Simulation summary

| Formula | Symmetry | Case | experiment | Functional | Remark | Result |
|---|---|---|---|---|---|---|
| B6P2AsSb3 | P3m1 | - | - | r2SCAN | - | lowest optical phonon at the zone centre (negative if imaginary) 68.66 cm⁻¹; mean lattice thermal conductivity at 300 K 113.1 W/(m K); lattice thermal conductivity across the c axis at 300 K 151.9 W/(m K); mean lattice thermal conductivity at 300 K with a single isotope of each element 135.6 W/(m K) |
| Ca2Co2BSi | C2/m | - | - | LDA | - | density of states within about 0.4 eV of the Fermi level 0.561 states/eV per atom |
| Li5AgCu4 | Cmmm | - | - | r2SCAN | - | lattice constant a 3.738 Å; lattice constant b 19.66 Å; lattice constant c 3.737 Å; density 4.799 g/cm³; mean distance to the nearest neighbour 2.576 Å |
| CsKCd₂OSe₂ | Cm | - | - | r2SCAN | - | hole mass (harmonic mean over directions) 0.739 m_e; highest zone-centre vibration of the computed cell 565.9 cm⁻¹; energy of mixing from Cs2Cd2OSe2 and K2Cd2OSe2 in the C2/m structure 8.856 meV/atom |
| BiCuO4 | Cmmm | +0.5% biaxial strain in the (001) plane | - | r2SCAN | without LO-TO splitting | highest zone-center phonon frequency 597 cm-1 |
| Rb₂NaScCl₆ | Fm3̄m | on the lattice of Rb2NaAlCl6 | - | TASK | - | median energy of the optical transitions 12.91 eV |
| MgPdAgIn | F4̄3m | - | - | MS-B86bl | - | density of states within about 0.2 eV of the Fermi level 0.292 states/eV per atom; mean Fermi velocity 12.06 10⁵ m/s |
| LiF | Fm-3m | - | band gap 13.6 eV (NaCl structure) | HSE06 | - | computed band gap 11.52 eV |
| BaSrZnF₆ | Imm2 | - | - | DD-RSH-CAM | - | computed band gap 10.87 eV |
| TaAlB₄ | P6/mmm | - | - | MACE-MPA-0 (machine-learned potential) | - | bulk modulus 263 GPa |
| Mg₂PbGeP₂As₂ | C2 | - | - | RS-DDH | - | computed band gap 1.11 eV |
| PdIn | Pm-3m | +1.5% uniaxial strain along [111] | - | LAK | - | volume 18.9 Å³/atom |
| Pb₅Se₄Te | R3̄m | - | - | HISS+SOC | - | computed smallest direct gap 0.233 eV |
| Cs₂Li₄AsSb | Pmm2 | - | - | PBEsol | - | density 3.579 g/cm³; mean distance to the nearest neighbour 2.851 Å; lattice constant a 4.621 Å; lattice constant b 7.197 Å; lattice constant c 6.838 Å; mean distance from the Cs site to its 12 nearest neighbours 3.848 Å |
| SiGe | Iba2 | - | - | r2SCAN | - | density of states within about 0.2 eV of the Fermi level 0.072 states/eV per atom |
| RbMg4PAs2 | P4/mmm | - | - | LDA | - | volume 23.8 Å³/atom |
| Al₂AuZn₃ | R3̄m | on the lattice of Mg2AuZn3 | - | r2SCAN | - | density of states within about 0.2 eV of the Fermi level 0.340 states/eV per atom; Drude plasma energy (mean over directions) 8.996 eV; Drude plasma energy (in the basal plane) 8.558 eV; Drude plasma energy (along c) 9.813 eV; resistivity times mean free path, ρλ (mean over directions) 7.993 10⁻¹⁶ Ω m²; resistivity times mean free path, ρλ (in the basal plane) 8.875 10⁻¹⁶ Ω m² |
| MgYScPt2 | I-4m2 | - | - | PET-OMat-S (machine-learned potential) | - | formation energy -0.95 eV/atom |
| Ba₂PtAu | Amm2 | at 3 GPa | - | HSE06 | without LO-TO splitting | highest zone-center phonon frequency 115 cm-1 |
| VMo | P4/nmm | - | - | LDA | - | computed band gap 0.00 eV |
| Cs₂SrCaI₆ | Fm3̄m | - | - | HSE06 | - | computed band gap 4.65 eV |
| Ca₂CN₂O | R3̄m | - | - | MACE-MPA-0 (machine-learned potential) | - | bulk modulus 72 GPa |
| Pb₅S₄Se | R3m | on the lattice of Hg5S4Se | - | PBEsol | - | lowest optical phonon at the zone centre (negative if imaginary) -56.98 cm⁻¹ |
| BaMgN12 | F222 | - | - | HISS | doubtful | hole mass (harmonic mean over directions) 1.948 m_e |
| CaIr₂SiGe | I4mm | - | - | WC | - | volume 17.2 Å³/atom |
| ZrPd₆Sb | P4/mmm | - | - | PET-OMAD-S (machine-learned potential) | - | volume 15.8 Å³/atom |
| Ga5Al2PAs6 | R3m | - | - | r2SCAN | - | mean electron effective mass 0.09 m_e |
| Au₃Co₂NiO₆ | C2/m | - | - | HSE06 | not the ground state | net magnetic moment 0.08 μB/atom |
| Na2HgSnSSe3 | Cm | - | - | HSE06 | - | computed smallest direct gap 1.701 eV |
| CoAl₅ | P4/mmm | - | - | r2SCAN | - | resistivity from phonons at 300 K (in the basal plane) 6.144 μΩ cm; resistivity from phonons at 300 K (along c) 10.36 μΩ cm; electron-phonon coupling constant λ 0.301; electrons' mean free path at 300 K 15.20 nm |
| D022 TaPd₃ | I4/mmm | +3% biaxial strain in the (001) plane | unstrained TaPd3 (I4/mmm): volume 15.01 Å³/atom (diffraction) | PBEsol | - | volume 15.3 Å³/atom |
| GdCuMnGe₂ | I4̄m2 | - | - | r2SCAN | without LO-TO splitting | highest zone-center phonon frequency 259 cm-1 |